{"compound": "corundum-type Ti₂O₃", "system": "Sc atom occupying a Ti lattice site, 1 in 16", "method": "HSE", "remark": "doubtful: a missing or small moment may come from starting with too little spin, or none", "ΔE_sub [eV]": -0.88}
{"compound": "BaPb₃", "system": "(0001) thin film, about 14 Å thick, with Sb for the outermost Pb", "method": "GGA-PBEsol", "electronic density of states near the Fermi level (within about 0.2 eV) [states/eV per atom]": 0.601}
{"compound": "NiSi2P3", "space_group": "Imm2", "system": "(100) surface, 5.2 Å film", "method": "GGA-PBEsol", "work function [eV]": 5.15}
{"compound": "SrCaAg", "space_group": "No. 107", "method": "r²SCAN", "atomic volume [Å^3/atom]": 34.1}
{"compound": "MnFe₂Ga", "space_group": "No. 71", "system": "(100) surface, 8.8 Å film", "method": "r²SCAN", "electronic density of states near the Fermi level (within about 0.2 eV) [states/eV per atom]": 0.684, "spin polarization ratio near the Fermi energy [%]": -43.21, "largest on-site spin moment [μ_B]": 4.160}
{"compound": "CrMnCoSi", "space_group": "No. 216", "method": "r²SCAN", "remark": "doubtful; without LO-TO splitting", "maximum zone-center phonon frequency (no LO-TO splitting) [cm⁻¹]": 333}
{"compound": "ScCoBN", "space_group": "No. 129", "method": "PBEsol+DMFT", "maximum long-time d-shell magnetic moment in the paramagnetic phase [μ_B]": 0.134, "largest equal-time local magnetic moment of any d shell [μ_B]": 1.411, "quasiparticle mass renormalization": 1.322}
{"compound": "LiInPb₂O₆", "space_group": "No. 146", "system": "neutral In antisite on the Pb site (site 2 of 2), 30-atom cell", "method": "AM05", "total magnetization of the cell [μ_B]": 0.999, "largest on-site spin moment [μ_B]": 0.115}
{"compound": "NaAg₂Cl₃", "space_group": "No. 139", "system": "(100) surface, 7.8 Å film", "method": "GGA-PBEsol", "IP [eV]": 5.28}
{"compound": "USbTe", "space_group": "No. 129", "method": "DFT-LDA", "electronic density of states near the Fermi level (within about 0.4 eV) [states/eV per atom]": 2.324, "spin polarization ratio near the Fermi energy [%]": 85.62, "largest on-site spin moment [μ_B]": 2.262, "experiment": "ordered moment 1.93 μB (tetragonal P4/nmm, single crystal, for U, magnetization)"}
{"compound": "Ba₂BO₃Br", "space_group": "No. 164", "system": "Ge atom occupying a B lattice site, 1 in 6", "method": "GW (G0W0 from r2SCAN)", "calculated E_LUMO − E_HOMO [eV]": 2.695}
{"compound": "Ti₄Ni₃Ag₅Al₄", "space_group": "No. 215", "method": "EAM (force field)", "atomic volume [Å^3/atom]": 16.7}
{"compound": "CdHg2S2Se", "space_group": "C2", "system": "neutral Cu interstitial, 24-atom cell, from the pure elements", "method": "PET-MAD-S 1.6+D3(BJ) (machine-learned potential)", "E_form [eV]": 0.75}
{"compound": "NbSn2", "space_group": "I4/mcm", "system": "(100) surface, 10.3 Å film", "method": "HSE", "calculated Eg [eV]": 0.00, "experiment": "bulk NbSn2 (Fddd): band gap 0 eV (a metal, no gap)"}
{"compound": "SrZn2InGa", "space_group": "I4mm", "method": "PET-OMat-S (machine-learned potential)", "lowest zone-centre optic mode frequency (negative when imaginary) [cm⁻¹]": 30.66}
{"compound": "Hg4SeS3", "space_group": "Cm", "method": "HSE", "remark": "doubtful: it includes the strain energy of another functional's geometry", "formation energy referenced to the P63mc phases of HgSe and HgS [meV atom⁻¹]": 5.652}
{"compound": "Y₄IrSe₃", "space_group": "No. 65", "method": "r²SCAN", "cell parameter a [Å]": 8.326, "unit cell dimension b [Å]": 11.68, "c [Å]": 4.031, "mass density [g/cm³]": 6.646, "average nearest-neighbor distance ⟨dNN⟩ [Å]": 2.835, "average distance between Ir and its 6 nearest neighbours [Å]": 2.765}
{"compound": "Co₃NiSiGe", "space_group": "No. 31", "system": "neutral Ni antisite on the Co site (next to 5 Co, 3 Ge, 3 Ni and 2 Si), 24-atom cell", "method": "r²SCAN", "mean outward relaxation of the nearest neighbours around the defect [Å]": 0.002, "largest atomic shift in the host crystal [Å]": 0.027}
{"compound": "pyrite-type MgSe₂", "system": "I atom occupying a Se lattice site, 1 in 16", "method": "rSCAN", "remark": "doubtful: it includes the strain energy of another functional's geometry", "ΔE_sub [eV]": 0.89}
{"compound": "ordered HfTaTe₀.₂₅Se₀.₇₅", "space_group": "No. 107", "method": "HSE06+D3(BJ)", "electronic density of states near the Fermi level (within about 0.4 eV) [states/eV per atom]": 0.428, "formation energy referenced to the P4/nmm phases of HfTaSe and HfTaTe [meV atom⁻¹]": 8.018}
{"compound": "CoSe", "space_group": "R3m", "system": "P substituting for Se, 1 in 15", "method": "PET-OMat-S (machine-learned potential)", "ΔE_sub [eV]": -0.40}
{"compound": "CdO", "space_group": "P63/mmc", "system": "(10-10) surface, 10.0 Å film", "method": "r2SCAN+D4+SOC", "remark": "doubtful: it includes the strain energy of another functional's geometry", "surface energy γ [J/m2]": 1.00, "experiment": "CdO (Fm-3m): mean surface energy 0.5 J/m² (rough surface enthalpy from heat of dissolution of powder, heat of solution calorimetry)"}
{"compound": "CdAtCl", "space_group": "No. 5", "method": "WC", "remark": "doubtful: it includes the strain energy of another functional's geometry", "formation energy referenced to the I4̄2d phases of CdAt₂ and CdCl₂ [meV atom⁻¹]": 4.28}
{"compound": "V₃CrAl₂C₂", "space_group": "No. 156", "system": "(112̄0) surface, 4.3 Å film", "method": "r²SCAN", "remark": "doubtful: it includes the strain energy of another functional's geometry", "surface energy γ [J/m2]": 2.83}
{"compound": "Zr₂WTi₂C₅", "space_group": "No. 160", "system": "Hf atom occupying a Zr lattice site (site 1 of 2), 1 in 8", "method": "r2SCAN+SOC", "electronic density of states near the Fermi level (within about 0.4 eV) [states/eV per atom]": 0.235}
{"compound": "YAgSnTe₃", "space_group": "No. 11", "system": "(100) surface, 8.5 Å film", "method": "HSE", "surface energy γ [J/m2]": 0.32}
{"compound": "KHgS", "space_group": "No. 12", "system": "(001) surface, 14.2 Å film", "method": "PBE0@PBE", "calculated Eg [eV]": 2.38}
{"compound": "SrCaNCl", "space_group": "No. 160", "system": "(112̄0) surface, 11.2 Å film", "method": "SCAN+rVV10", "remark": "doubtful: it includes the strain energy of another functional's geometry", "surface energy γ [J/m2]": 1.03}
{"compound": "TaWN₂", "space_group": "No. 156", "method": "GGA-PBEsol", "electronic density of states near the Fermi level (within about 0.2 eV) [states/eV per atom]": 0.613}
{"compound": "V₈Au", "space_group": "No. 139", "system": "(110) surface, 12.5 Å film", "method": "HSE", "electronic density of states near the Fermi level (within about 0.2 eV) [states/eV per atom]": 0.783}
{"compound": "Pt₂CuAl₂", "space_group": "No. 127", "system": "Au atom occupying a Pt lattice site, 1 in 12", "method": "r²SCAN", "cell parameter a [Å]": 7.266, "c [Å]": 2.818, "average nearest-neighbor distance at the 11-coordinate dopant site [Å]": 2.728, "atomic volume change ΔΩ/Ω0 [%]": 0.706}
{"compound": "RuCu", "space_group": "No. 187", "system": "(112̄0) surface, 3.9 Å film", "method": "GGA-PBEsol", "work function [eV]": 4.50}